tetragonal Cu$_{2}$ZnSnSe$_{4}$ in P$\bar{4}$2m by r2SCAN meta-GGA → formation energy -0.47 eV/atom [experiment: Cu2ZnSnSe4 (I-4): formation enthalpy -392 kJ/mol (calorimetry of direct synthesis from the elements)]
LaPO3 in R3m by r2SCAN meta-GGA → volume 15.7 Å³/atom
tetragonal Sr$_{2}$H$_{2}$BrI in P4mm by PET-MAD-S 1.6+D3(BJ) (machine-learned potential) → volume 23.5 Å³/atom
ZrAg5O3 in P31m by r2SCAN meta-GGA → lowest optical phonon at the zone centre (negative if imaginary) 52.39 cm⁻¹
monoclinic Sr$_{2}$MnPbTe$_{4}$ in P2/m by DFT (PBEsol) → shear modulus (Hill average) 22.25 GPa, Young's modulus (Hill average) 56.79 GPa, largest spin moment on one atom 4.503 μB, Poisson's ratio (Hill average) 0.276, longitudinal speed of sound in a polycrystal 3.436 km/s, transverse speed of sound in a polycrystal 1.911 km/s
trigonal Sm$_{2}$O$_{2}$S in P$\bar{3}$m1 by HSE06 hybrid DFT → largest spin moment on one atom 4.895 μB
monoclinic K$_{2}$CdThTeS$_{3}$ in Pm by PET-MAD-S 1.6+D3(BJ) (machine-learned potential) → formation energy -1.63 eV/atom
trigonal BaCaZn$_{2}$Sn$_{2}$ in P$\bar{3}$m1 by DFT (PBEsol) → Poisson's ratio (Hill average) 0.215, longitudinal speed of sound in a polycrystal 3.814 km/s, transverse speed of sound in a polycrystal 2.298 km/s, elastic Debye temperature 254.4 K
ZnTe by r2SCAN meta-GGA → volume 28.6 Å³/atom [experiment: volume 28.08 Å³/atom (diffraction)]
orthorhombic NbMo$_{2}$CN$_{2}$ in Amm2 by SevenNet-0 (machine-learned potential) (remark: without LO-TO splitting) → highest zone-center phonon 575 cm-1
CaMn2As2 in P21/m by DFT (PBEsol) (remark: doubtful) → calculated band gap 0.00 eV
orthorhombic CuGeO$_{3}$ in Pmma, -1% uniaxial strain along [010] by TPSSh (remark: not the ground state) → magnetic moment 0.20 μB/atom
V3AgCu in I4mm by HSE06 hybrid DFT (remark: doubtful: it includes the strain energy of another functional's geometry) → formation energy 0.13 eV/atom
hexagonal GeO in P6$_{3}$mc by r2SCAN+rVV10 (remark: without LO-TO splitting) → highest zone-center phonon 645 cm-1
rhombohedral Pb$_{4}$SSe$_{2}$Te in R3m, at 6 GPa by HSE06 hybrid DFT → calculated smallest direct gap 0.532 eV
monoclinic Ba$_{2}$HgS$_{2}$Br$_{2}$ in C2/m by DFT (PBEsol) → elastic Debye temperature 96.66 K
rhombohedral Cd$_{3}$SnSeTe$_{3}$ in R3m by PET-OMAD-S (machine-learned potential) → volume 34.6 Å³/atom
trigonal Mg$_{2}$CdZn$_{3}$Te$_{6}$ in P3m1, +0.8% biaxial strain in the (0001) plane by DFT-LDA → volume 30.6 Å³/atom
trigonal NbWSSe$_{3}$ in P3m1, -1.6% biaxial strain in the (0001) plane by r2SCAN+D3(BJ) → strain normal to the (0001) plane 0.542 %
Hf2ZrSe4Te2 in P3m1, at 3 GPa by rVV10 → volume 25.7 Å³/atom
tetragonal GaAl$_{2}$P$_{2}$As in I$\bar{4}$m2, +1.5% uniaxial strain along [110] by M08-HX → calculated band gap 4.08 eV
rhombohedral In$_{6}$WO$_{12}$ in R$\bar{3}$, -3.6% uniaxial strain along [0001] by r2SCAN meta-GGA → energy relative to the unstrained cell 11.34 meV/atom, uniaxial stress, positive in tension -8.334 GPa
cubic KBaP in F$\bar{4}$3m by PET-OMat-S (machine-learned potential) → formation energy -0.68 eV/atom
Zr8Fe3Ni in P422 by DFT (PBEsol) → longitudinal speed of sound in a polycrystal 4.807 km/s, transverse speed of sound in a polycrystal 2.077 km/s, elastic Debye temperature 266.6 K